According to SevenNet-l3i5 (machine-learned potential), Y2CoPt3Si4 (P-4m2) has a volume per atom of 16.8 Å^3/atom. At the MS1 level, VFeCoGa (F-43m) (ε_[001] = -1.6%, uniaxial) shows a volume per atom of 11.5 Å^3/atom. According to SevenNet-0 (machine-learned potential), NpAl3 (Pm-3m) (+3% uniaxial strain along [110]) (remark: not the ground state) has a volume per atom of 19.4 Å^3/atom. According to HSE06+D3, beta-diarsenic tritelluride (R-3m) (ε_[0001] = +1.6%, uniaxial) has a volume per atom of 27.7 Å^3/atom. As measured, unstrained As2Te3 (C2/m) has a volume of 28.45 Å³/atom (diffraction). According to DFT (r2SCAN), Ba4Zn2PNAs2 (Pm) (biaxially strained by -1.5% in the (001) plane) has a volume per atom of 28.4 Å^3/atom. According to MACE-MPA-0 (machine-learned potential), Mg3N2 (trimagnesium dinitride) (P-3m1) has a volume per atom of 11.6 Å^3/atom. At the PET-MAD-S 1.6 (machine-learned potential) level, RbReO4 (rubidium perrhenate) (I4_1/a) (biaxially strained by +2% in the (100) plane) shows a volume per atom of 18.8 Å^3/atom. At the DFT (LDA) level, CuNi5Zn2 (I4/mmm) (remark: doubtful) shows a volume per atom of 10.6 Å^3/atom. According to DFT (r2SCAN), MgSc4Al5 (P4/mmm) (biaxially strained by +3% in the (001) plane) has a volume per atom of 19.2 Å^3/atom. At the DFT (LDA) level, L21 UNi2In (biaxially strained by +3.6% in the (001) plane) shows a volume per atom of 16.5 Å^3/atom. At the DFT (LDA) level, V2WAl (P4_2/mmc) shows a volume per atom of 13.8 Å^3/atom. At the r2SCAN+D3(BJ) level, ZrPt2S6 (C2/m) (ε_[010] = -1.5%, uniaxial) shows a volume per atom of 19.9 Å^3/atom. According to r2SCAN+rVV10, CaPbCu4O6 (P2_1/m) has a volume per atom of 12.9 Å^3/atom. According to SevenNet-0 (machine-learned potential), CoInAlSe4 (I-4) has a volume per atom of 26.0 Å^3/atom. According to PET-OMat-S (machine-learned potential), SrCoPdO6 (P-31m) has a volume per atom of 13.4 Å^3/atom. According to SG4, IrRu6 (R-3m) has a volume per atom of 13.5 Å^3/atom. At the PET-OMat-S (machine-learned potential) level, TaRh5 (Cmmm) (biaxially strained by +1% in the (010) plane) shows a volume per atom of 14.7 Å^3/atom. According to SevenNet-l3i5 (machine-learned potential), AgAu2Sb (Pmmm) (remark: doubtful: it relaxed to a cell whose proportions differ from the given one's by over 8%) has a volume per atom of 23.0 Å^3/atom. According to DFT (r2SCAN), BaHfN2O8 (P-3m1) has a volume per atom of 13.3 Å^3/atom. At the MS-PBEl level, Au2SnSb (P4/mmm) (+1.6% uniaxial strain along [110]) shows a volume per atom of 22.9 Å^3/atom. At the DFT-PBEsol level, W5Mo (C2/m) (+3.6% biaxial strain in the (100) plane) shows a volume per atom of 16.4 Å^3/atom. At the BEEF-vdW level, Cr2MoSe4Te2 (P3m1) (remark: not the ground state; doubtful) shows a volume per atom of 23.2 Å^3/atom. At the hybrid DFT (HSE06) level, Pt2NiSi3 (R3m) (biaxially strained by -2% in the (11-20) plane) shows a volume per atom of 15.0 Å^3/atom. According to hybrid DFT (HSE06), Ta3NbSn2Se12 (P1) has a volume per atom of 26.8 Å^3/atom. According to PET-OMat-S (machine-learned potential), Ni2Cu2InSb (P-6m2) has a volume per atom of 14.8 Å^3/atom. According to DFT-PBEsol, TaNb7 (Immm) has a volume per atom of 17.5 Å^3/atom. According to rev-vdW-DF2, HfZrTaS6 (R3) has a volume per atom of 20.9 Å^3/atom. According to DFT (r2SCAN), Rb2K2Zn2SnSi (Amm2) has a volume per atom of 35.0 Å^3/atom. According to DFT (r2SCAN), Sc3CuSiS7 (P63) has a volume per atom of 18.3 Å^3/atom. According to rVV10, C10H6N4O4 (Fmmm) (at 1.5 GPa) has a volume per atom of 9.0 Å^3/atom. As measured, C10H6N4O4 (Fmmm) at ambient pressure has a volume of 9.86 Å³/atom (293 K, diffraction). At the DFT-PBEsol level, Ge6Se5Te (C2/m) (ε_[010] = +1%, uniaxial) shows a volume per atom of 22.2 Å^3/atom. According to PET-OMat-S (machine-learned potential), KNiSbBr2Cl4 (C2) has a volume per atom of 31.2 Å^3/atom.